First-principles data

PET-OMat-S (machine-learned potential) predicts that tetragonal SnGe2Te3 (P4/mmm) (at 2 GPa) has a volume of 27.9 Å³/atom.

PBE gives orthorhombic Sc4Al3N7 (Immm) a hole mass (harmonic mean over directions) of 0.420 m_e.

LDA predicts that B3Sb2As (Imm2) (-0.75% biaxial strain in the (001) plane) has a computed smallest direct gap of 1.326 eV.

GLLB-SC gives ε-FeSi (+1.6% biaxial strain in the (001) plane, other dimensions held) a computed smallest direct gap of 0.382 eV. Experiment gives unstrained FeSi (cubic FeSi (B20), P213) a smallest direct gap of 0.07 eV (single crystal, 7 K, spectroscopic ellipsometry).

PBEsol predicts that cubic SnHfO3 (Pm-3m) has a lowest optical phonon at the zone centre (negative if imaginary) of -171.4 cm⁻¹, a mean electronic relative permittivity of 7.557, a long-wavelength refractive index (mean over directions) of 2.749 and a birefringence (extraordinary less ordinary index) of 0.000.

LDA gives orthorhombic NbTaCSi (Pmm2) a density of states within about 0.2 eV of the Fermi level of 0.571 states/eV per atom and a mean Fermi velocity of 2.907 10⁵ m/s.

PBE predicts that In2GaN2As (P3m1) (+1% uniaxial strain along [0001]) has a computed band gap of 0.00 eV.

PBE+D3(BJ) gives trigonal ordered Hf0.5Zr0.5S2 (P-3m1) (-4.5% uniaxial strain along [1-100]) a hole mass (harmonic mean over directions) of 0.343 m_e, an energy relative to the unstrained cell of 19.94 meV/atom and a uniaxial stress, positive in tension of -6.411 GPa.